Computed values

| Formula | Symmetry | Case | Theory | Result | observed |
|---|---|---|---|---|---|
| Ca7Mg4NiO12 | P3m1 | - | PBE0 | volume 11.8 Å³ per atom | - |
| Mg2NiO3 | C2/m | - | DFT-r2SCAN | net magnetic moment 0.00 μB per atom | - |
| GdMoO4Cl | C2/m | - | DFT-r2SCAN | volume 17.8 Å³ per atom | - |
| Cu | Fm3̄m | - | DFT-r2SCAN | volume 11.4 Å³ per atom | volume 11.50 Å³/atom (diffraction) |
| Ba2 Nb15 O32 | R3̄ | (0001)-oriented surface | DFT-r2SCAN | adsorption energy of F by r2SCAN -2.843 eV | - |
| BiSb3Te6 | R3m | (10-17) surface | r2SCAN+rVV10 | surface energy 0.41 J/m² | - |
| Ga3 Y2 Zn1 | P3m1 | - | DFT-r2SCAN | net magnetic moment 0.00 μB per atom | - |
| α-Ti₃AlC₂ | - | - | DFT-r2SCAN | shear modulus 139 GPa; Young's modulus 326 GPa | shear modulus 124 GPa, Young's modulus 260 GPa (polycrystal, nanoindentation) |
| rock-salt ZrAs | - | (100)-oriented surface | r2SCAN+rVV10 | surface energy 0.86 J/m² | - |
| Cl32 Mg3 Pb1 Tl24 | Pm3̄m | - | HSEsol | theoretical band gap 3.18 eV | - |
| bixbyite In2O3 | Ia-3 | interstitial In | the study of a defect (r2SCAN, against HSE06's band edges) | defect's formation energy in mid-gap, under the growth that favours it -0.09 eV; interstitial's formation energy in mid-gap, from its element -0.12 eV | - |
| Bi2Ge3O9 | P63/m | - | HSEsol | formation energy -1.60 eV per atom | - |